{"compound": "monoclinic WSr2O5", "space_group": "C2/c", "system": "(001) in-plane biaxial strain of +2.4%", "method": "DFT-HSE06", "calculated band gap [eV]": 3.7, "measured": "unstrained WSr2O5 (Pna21): band gap = 4.0 eV (powder, UV-vis diffuse reflectance)"}
{"compound": "hexagonal Al3Pt2Y", "space_group": "P6/mmm", "method": "SOGGA", "density of states within about 0.2 eV of the Fermi level [states/eV per atom]": 0.405, "Drude plasma energy (mean over directions) [eV]": 5.116, "Drude plasma energy (in the basal plane) [eV]": 4.783, "Drude plasma energy (along c) [eV]": 5.723, "resistivity times mean free path, ρλ (mean over directions) [10⁻¹⁶ Ω m²]": 13.60, "resistivity times mean free path, ρλ (in the basal plane) [10⁻¹⁶ Ω m²]": 13.44}
{"compound": "trigonal Zn2Au2LuMg", "space_group": "P-3m1", "method": "DFT-HSE06", "remark": "doubtful: it includes the strain energy of another functional's geometry", "formation energy [eV per atom]": -0.5}
{"compound": "fluorite-type CoSi2", "method": "optB88-vdW", "density of states within about 0.2 eV of the Fermi level [states/eV per atom]": 0.356, "mean Fermi velocity [10⁵ m/s]": 7.331}
{"compound": "trigonal VSnS3Se", "space_group": "P3m1", "method": "r2SCAN+SOC", "magnetic moment [μB per atom]": 0.2}
{"compound": "trigonal AlIn2N2Sb", "space_group": "P3m1", "method": "PET-OMat-S (machine-learned potential)", "elastic constant C11 [GPa]": 102.3, "elastic constant C12 [GPa]": 50.43, "elastic constant C13 [GPa]": 20.47, "elastic constant C33 [GPa]": 33.10, "elastic constant C44 [GPa]": -15.24}
{"compound": "triclinic BaB2ZrS3O3", "space_group": "P1", "method": "DFT-r2SCAN", "remark": "doubtful", "hole mass (harmonic mean over directions) [m_e]": 3.021}
{"compound": "rhombohedral ZrZnF6", "space_group": "R-3", "method": "DFT-r2SCAN", "calculated band gap [eV]": 6.8}
{"compound": "SnO2", "space_group": "Ibam", "method": "DFT-PBEsol", "static dielectric constant": 10, "measured": "SnO2 (cassiterite, P42/mnm): static permittivity = 14 (natural mineral, dielectric-liquid separation method)"}
{"compound": "ScYInGa", "space_group": "P4mm", "method": "MACE-MPA-0 (machine-learned potential)", "shear modulus (Hill average) [GPa]": 16.63, "Young's modulus (Hill average) [GPa]": 45.68, "elastic constant C11 [GPa]": 69.81, "elastic constant C12 [GPa]": 49.40, "elastic constant C13 [GPa]": 60.04, "elastic constant C33 [GPa]": 70.71}
{"compound": "tetragonal Ba2RbSbO", "space_group": "P4/mmm", "method": "DFT-HSE06", "calculated smallest direct gap [eV]": 0.705}
{"compound": "tetragonal GaPtRh2", "space_group": "P4/mmm", "system": "in the Rh2PtSn lattice", "method": "DFT-r2SCAN", "density of states within about 0.2 eV of the Fermi level [states/eV per atom]": 0.850, "mean Fermi velocity [10⁵ m/s]": 3.935, "Drude plasma energy (mean over directions) [eV]": 5.321, "Drude plasma energy (in the basal plane) [eV]": 5.095, "Drude plasma energy (along c) [eV]": 5.748, "resistivity times mean free path, ρλ (mean over directions) [10⁻¹⁶ Ω m²]": 8.481}
{"compound": "cubic Mg3NSb", "space_group": "Pm-3m", "system": "(001) in-plane biaxial strain of +1.6%", "method": "DFT-PBEsol", "volume [Å³ per atom]": 17}
{"compound": "monoclinic Al2NaS3I", "space_group": "Cm", "system": "(001) in-plane biaxial strain of -1.5%", "method": "DFT-PBEsol", "remark": "without LO-TO splitting", "highest zone-center phonon [cm⁻¹]": 487}
{"compound": "orthorhombic AuNa4Br3", "space_group": "Cmmm", "method": "PET-OMAD-S (machine-learned potential)", "bulk modulus [GPa]": 20}
{"compound": "rhombohedral ZnSiN2", "space_group": "R-3m", "method": "DFT (LDA)", "volume [Å³ per atom]": 8}